Computed values

When unstrained ZrO2 (monoclinic, P21/c) is measured, the smallest direct gap is 5.3 eV (electron energy loss spectroscopy). With hybrid DFT (HSE06), we obtain for rutile-type zirconium dioxide (biaxially strained by +2% in the (001) plane) a calculated min. direct gap of 5.110 eV.

Calculations on palmierite-type Ba3Nb2O8 in R-3m with GW (G0W0 from HSE06) yield a calculated min. direct gap of 6.614 eV.

With r²SCAN+D3(BJ), we obtain for BeNaAgSiSe4 in I-4, no. 82 a calculated min. direct gap of 2.159 eV.

Calculations on Ga4NAs2P in I-42m, no. 121 with TASK yield a calculated min. direct gap of 1.115 eV.

As measured, unstrained GeO2 (hexagonal, quartz type, P3121) has a band gap of 6.6 eV. Calculations on α-quartz germania (+2.25% [1-100]/[11-20] shear strain) with M05 yield a calculated min. direct gap of 6.572 eV.

With HSE12+SOC, we obtain for CdTl4Sb4Se in R3m, no. 160 (remark: doubtful: the k-points may have missed a band edge, or a crossing of bands) a calculated min. direct gap of 0.327 eV.

With PBE0-1/3, we obtain for strontium lead sulfide (SrPb2S3) in P-3m1, no. 164 a calculated min. direct gap of 2.674 eV.

When AgAlSe2 (I-42d) is measured, the band gap is 2.55 eV. With PBEsol+D3(BJ), we obtain for chalcopyrite AgAlSe2 in I-42d a calculated min. direct gap of 1.153 eV.

Calculations on GeSi3 in R3m (-1.6% biaxial strain in the (0001) plane) with hybrid DFT (HSE06) yield a calculated min. direct gap of 2.098 eV.

In experiments on SrCu2SiS4 (P31), the smallest direct gap is 3.4 eV (powder, diffuse reflectance). Calculations on SrCu2SiS4 in I-42m, no. 121 with HISS yield a calculated min. direct gap of 3.080 eV, a hole effective mass (harmonic mean over directions) of 0.691 m_0, a modulus of rigidity (Hill average) of 23.08 GPa, an E_Hill of 61.56 GPa, a C11 of 107.5 GPa and a C12 of 68.40 GPa.

With evGW0@r²SCAN, we obtain for tin platinum sulfide (SnPtS4) in Imma, no. 74 (in the SnPtSe4 lattice) a calculated min. direct gap of 2.149 eV.

Measurements on unstrained SrCu2O2 (tetragonal, I41/amd) find an optical gap of 3.3 eV (direct, approximate). Calculations on strontium copper oxide (SrCu2O2) in I4_1/amd, no. 141 (+2% [001] uniaxial strain) with B1WC yield a calculated min. direct gap of 3.043 eV.